Simulation summary

compound; symmetry; case; theory; remark; volume per atom [A^3/atom]; lab value
Nb₂RuMo intermetallic; P4/mmm; -; DFT (PBEsol); -; 15.9; -
Co₄RuAl₃ intermetallic; P4mm; -; DFT (PBEsol); -; 12.0; -
Pb₂CdSnTe₄ (lead cadmium tin telluride); R3m; -; DFT (r2SCAN); -; 32.5; -
ZrSnPt2Se8; P1; +1% biaxial strain in the (001) plane; r2SCAN+rVV10; -; 24.4; -
K2UO4; I4/mmm; +2% biaxial strain in the (100) plane; DFT (PBEsol); -; 18.1; unstrained K2UO4 (I4/mmm): volume 17.62 Å³/atom (diffraction)
CaInSSe; R3m; -; BEEF-vdW; -; 26.0; -
Mn5CoNi; R3m; +1% biaxial strain in the (0001) plane; r2SCAN+rVV10; -; 10.4; -
ZrCoGe (zirconium cobalt germanide); Pnma; [010] axis strained uniaxially by -1%; DFT (PBEsol); -; 15.0; -
TaNi₃ intermetallic; Pm3̄m; -; MS2; -; 11.9; TaNi3 (Pmmn): volume 12.22 Å³/atom (diffraction)
PbH₄ (lead hydride); I4̄3m; -; rev-vdW-DF2; doubtful: two programs disagree under rev-vdW-DF2; 18.1; -
ordered Hf₀.₇₅Zr₀.₂₅S₁.₂₅Te₀.₇₅; P3m1; +0.8% biaxial strain parallel to (0001); r2SCAN+D3(BJ); -; 25.6; -
SrBi₂O₄ (strontium bismuth oxide); C2/m; under an applied pressure of 3 GPa; rev-vdW-DF2; -; 16.8; -
Ni₁₂In₃Sn intermetallic; P4/mmm; -; DFT (PBEsol); -; 12.5; -
MnFe3PtPd; Pmm2; -; PET-OMat-S (machine-learned potential); -; 12.7; -
Br₄I₂K₂Ti; C2/m; under an applied pressure of 1.5 GPa; DFT (PBEsol); -; 30.3; -
Ti₅MoCo₄ intermetallic; P4/mmm; -; DFT (r2SCAN); -; 13.5; -